[HSE06] Sc2NiP (#38): transverse sound velocity vt of the polycrystalline aggregate = 4.084 km s⁻¹, Debye temperature derived from elastic moduli = 527.6 K
[LDA] AlBN2 (P-4m2), at 7.5 GPa: cell volume per atom = 7.7 Å³ per atom
[r²SCAN] ZrCoZnIn (#216): cell volume per atom = 16.1 Å³ per atom
[PET-OMat-S (machine-learned potential)] RbCuSe (#194): formation energy per atom = -0.65 eV atom⁻¹
[r2SCAN+rVV10+SOC] Hf3Si4C7 (#160): hole effective mass mh* harmonically averaged over directions = 1.537 mₑ
[rVV10] POF (#1): mass per unit volume = 2.309 g/cc, ⟨dNN⟩ = 1.635 angstrom, mean separation ⟨d⟩ between phosphorus and its 3 closest neighbors = 1.656 angstrom
[HSE06] cubic gallium nitride: cell volume per atom = 11.4 Å³ per atom; vs observed: GaN (P63mc): volume 11.52 Å³/atom (diffraction)
[GGA-PBEsol] Mn3Co4Si (#139): net magnetic moment μ = 1.62 μB/atom